Computed values

O6Sc2SrZr (P-3m1, No. 164) was studied in rSCAN (remark: doubtful: it includes the strain energy of another functional's geometry), where its formation energy from the elements equals -3.58 eV/atom. As2SiZn (Pna21, No. 33) was studied in DFT-PBEsol (remark: doubtful), where its ε_∞ (isotropic average) equals 12.50 and its long-wavelength index of refraction (isotropic average) equals 3.536. Measurements on As2SiZn (I-42d) find an electronic permittivity of 10.308 (in the basal plane) and a refractive index of 3.1 (experimental value quoted from a compilation). Within DFT-HSE06, O4Sn3Sr (P-62c, No. 190) is found to have a formation energy from the elements of -1.66 eV/atom. CsIO6Sr2 (R3, No. 146) was studied in DFT-r2SCAN, where its average volume per atom equals 18.0 Å³ per atom. C4HfSiV2 (P3m1, No. 156) was studied in HSE12, where its average volume per atom equals 12.0 Å³ per atom. Ni3PdTl8 (Pm-3m) was studied in DFT-r2SCAN, where its minimum optical phonon frequency ω_min at the Γ point (imaginary modes negative) equals 25.53 cm⁻¹. CuInMg (F-43m, No. 216) was studied in DFT-r2SCAN, where its D(E) averaged from about 0.2 eV below to about 0.2 eV above E_F equals 0.382 states/eV per atom, its ⟨v_F⟩ equals 11.14 10⁵ m/s, its ħω_p (directional average) equals 8.106 eV and its directionally averaged resistivity–mean free path product equals 8.778 10⁻¹⁶ Ω m². Be2CdSe4Te2Zn3 (P1, No. 1) was studied in DFT-PBEsol, where its ε_∞ (isotropic average) equals 7.618 and its long-wavelength index of refraction (isotropic average) equals 2.760. Within DFT-r2SCAN, BaMgInSn2 (I-4m2) is found to have a D(E) averaged from about 0.2 eV below to about 0.2 eV above E_F of 0.358 states/eV per atom. Within r2SCAN+SOC, BaPdSi3 (I4mm, No. 107) is found to have a D(E) averaged from about 0.2 eV below to about 0.2 eV above E_F of 0.365 states/eV per atom. GeSc3Te2 (P-3m1, No. 164) was studied in DFT-r2SCAN, where its formation energy from the elements equals -1.25 eV/atom. SrNbO3 (I4/mcm) was studied in DFT-PBEsol, where its average volume per atom equals 12.9 Å³ per atom. Experiment gives SrNbO3 (Pnma) a volume of 13.07 Å³/atom (diffraction). Within r2SCAN+SOC, BrCl5Cs2Pb2 (Cm, No. 8) is found to have a mixing enthalpy with respect to Cmcm CsPbBr3 and Cmcm CsPbCl3 of 0.716 meV per atom. GeSi3Sn4 (R3m, No. 160) was studied in HISS, where its Voigt–Reuss–Hill shear modulus equals 39.48 GPa, its Young's modulus (Voigt–Reuss–Hill average) equals 97.68 GPa, its C11 equals 111.2 GPa, its C12 equals 33.86 GPa, its C13 equals 30.70 GPa and its C33 equals 148.0 GPa. Within SevenNet-l3i5 (machine-learned potential), Pb2S4Si (P21/m, No. 11) (remark: without LO-TO splitting) is found to have a highest-frequency Γ mode without LO–TO splitting of 511 cm⁻¹. Within vdW-DF-cx, Mo2O8W (P-3m1, No. 164) (-1.5% equibiaxial strain in (0001)) is found to have an average volume per atom of 14.8 Å³ per atom. Within PET-MAD-S 1.6 (machine-learned potential), Ba3CaClSbTe2 (Immm, No. 71) is found to have a formation energy from the elements of -1.96 eV/atom. Within mBJ, CdF2I2Rb2 (I4/mmm, No. 139) (-0.5% equibiaxial strain in (001)) is found to have a computed smallest valence-to-conduction band gap at the same k-point of 4.241 eV. CaLi2Se4Si (I-4, No. 82) was studied in DFT-r2SCAN, where its average volume per atom equals 26.1 Å³ per atom. Within DFT-r2SCAN, Au3Si (Pm-3m, No. 221) is found to have a computed band gap of 0.00 eV. AlB2N2P (I-4m2, No. 119) was studied in DFT (LDA) (remark: doubtful: it includes the strain energy of another functional's geometry), where its formation energy from the elements equals -0.97 eV/atom. β-ErH2 (Fm-3m) (-1% biaxial strain in the (110) plane) was studied in DFT-PBEsol, where its density ρ equals 8.367 g/cc, its avg. NN distance r_NN equals 2.218 Å, its min. H–1NN distance equals 2.218 Å, its longest H–neighbour distance in the first coordination sphere equals 2.219 Å and its lattice strain perpendicular to the (110) planes equals 0.598 %. Measurements on unstrained ErH2 (fluorite, Fm-3m) find a density of 8.36 g/cm³. CuMg2Sc (F-43m, No. 216) was studied in DFT-HSE06, where its computed band gap equals 0.00 eV. Cd5SSe5Zn (R3, No. 146) ((0001) in-plane biaxial strain of +1%, no out-of-plane cell relaxation) was studied in DFT-PBEsol (remark: without LO-TO splitting), where its highest-frequency Γ mode without LO–TO splitting equals 263 cm⁻¹. CoRuSi3V (R3m, No. 160) ((0001) in-plane biaxial strain of +2%, no out-of-plane cell relaxation) was studied in HISS, where its computed band gap equals 0.00 eV. GeSi3TiW (P4mm, No. 99) was studied in DFT-PBEsol, where its D(E) averaged from about 0.2 eV below to about 0.2 eV above E_F equals 0.334 states/eV per atom, its Voigt–Reuss–Hill shear modulus equals 135.9 GPa, its Young's modulus (Voigt–Reuss–Hill average) equals 325.1 GPa, its C11 equals 273.7 GPa, its C12 equals 155.8 GPa and its C13 equals 93.24 GPa. zinc blende CdS was studied in DFT-r2SCAN, where its average volume per atom equals 25.5 Å³ per atom. Experimentally, it has a volume of 24.81 Å³/atom (diffraction). Within DFT-PBEsol, LiAgAl2Te4 (I-42m) (remark: doubtful) is found to have a direction-averaged hole mass m_h (harmonic mean) of 0.365 mₑ. Within AM05, In3Li (I4/mmm, No. 139) is found to have a D(E) averaged from about 0.2 eV below to about 0.2 eV above E_F of 0.362 states/eV per atom and a ⟨v_F⟩ of 11.55 10⁵ m/s. NiPt2Te6 (R-3, No. 148) was studied in rMS-RPBEl, where its average volume per atom equals 23.9 Å³ per atom. YTi5Al4 (P4/mmm) (on the lattice of YSc5Al4) was studied in r2SCAN+D3(BJ)-ATM, where its D(E) averaged from about 0.2 eV below to about 0.2 eV above E_F equals 0.950 states/eV per atom, its spin polarization ratio near the Fermi energy equals 36.71 % and its largest atomic spin magnetic moment equals 1.262 μ_B. Si5C3Ge2 (I-4m2) (+0.8% biaxial strain in the (001) plane) was studied in HISS (remark: doubtful), where its elastic strain energy equals 1.840 meV per atom.